## TaIrSi (F-43m), -1.5% (001) biaxial strain
PET-MAD-S 1.6 (machine-learned potential) results
volume: 17 Å^3/atom
experiment: unstrained TaIrSi (Pnma): volume = 14.64 Å³/atom (diffraction)